Calculated properties

DFT (r2SCAN) run on Sn3Pt4SrBa2 (P-4m2) finished: average Bader volume of Ba = 26.7 Å^3, average Bader volume of Sr = 17.9 Å^3, average Bader volume of Pt = 28.9 Å^3, average Bader volume of Sn = 23.2 Å^3
DFT (r2SCAN) run on Ga2Pd4LaCa2 (C2/m) finished: unscreened free-electron (Drude) plasma energy = 3.98 eV, lowest of the three principal unscreened plasma energies = 2.91 eV, first (lowest) plasmon energy = 11.26 eV, −ε_1/ε_2 at 633 nm = 0.67, absorptance averaged over the solar spectrum in the opaque limit = 38 %, VLT (10 nm film) = 43 %
DFT (r2SCAN) run on Ag2Zn3 (I4/mmm) finished: C_abs/V of a small sphere in water (400–700 nm) = 13 μm²/μm³, C_abs/V of a small sphere in water (700–1350 nm) = 2.5 μm²/μm³
DFT (r2SCAN) run on BaCa7 (Fm-3m) finished: ω_p = 1.71 eV, root-mean-square Fermi velocity = 2.44 ×10⁵ m/s, bulk resistivity × electron mean free path = 45.3 ×10⁻¹⁶ Ω m²
DFT (r2SCAN) run on LaNiPdGa2 (P4/nmm) finished: Ni NQCC (absolute value) = 13.2 MHz, frequency of the uppermost Ni NQR line = 6.61 MHz, V_zz(Pd) = -1.64 ×10²¹ V/m², palladium electric field gradient (EFG) asymmetry parameter = 0.00, Pd NQCC (absolute value) = 26.1 MHz, frequency of the uppermost Pd NQR line = 7.84 MHz
hybrid DFT (HSE06) run on Mn2BiCl8 (P-1) finished: calculated E_g^dir = 0.44 eV, calculated band gap in the presence of spin-orbit coupling = 0.43 eV
DFT (r2SCAN) run on strontium tellurate (C2/c) finished: average volume per atom = 14.3 Å3/atom; vs lab value: SrTeO4 (Pbcn): volume 15.40 Å³/atom (295 K, diffraction)
DFT (r2SCAN) run on CuAlTeS (Cc) finished: Al NQCC (absolute value) = 1.88 MHz, frequency of the uppermost Al NQR line = 0.559 MHz, V_zz(Te) = -19.7 ×10²¹ V/m², tellurium electric field gradient (EFG) asymmetry parameter = 0.61, V_zz(S) = 4.33 ×10²¹ V/m², sulfur electric field gradient (EFG) asymmetry parameter = 0.74
DFT (r2SCAN) run on Ag2Ca2F7 (C2/m) finished: ΔE_f = -2.79 eV/atom
r2SCAN+rVV10 run on C5H6LiN3O3 (P21/c) finished: ΔE(VB1–VB2) = 0.00 eV
r2SCAN+U run on trinickel bis(orthophosphate) (Cmce) finished: V_zz(P) = 2.21 ×10²¹ V/m², phosphorus electric field gradient (EFG) asymmetry parameter = 0.13
r2SCAN+rVV10 run on MnO2F4 (P-1) finished: 24 component of the elastic stiffness tensor in Voigt notation = 3.0 GPa, 25 component of the elastic stiffness tensor in Voigt notation = -0.9 GPa, 26 component of the elastic stiffness tensor in Voigt notation = -1.4 GPa, 34 component of the elastic stiffness tensor in Voigt notation = -2.5 GPa, 35 component of the elastic stiffness tensor in Voigt notation = 0.1 GPa, 36 component of the elastic stiffness tensor in Voigt notation = 1.4 GPa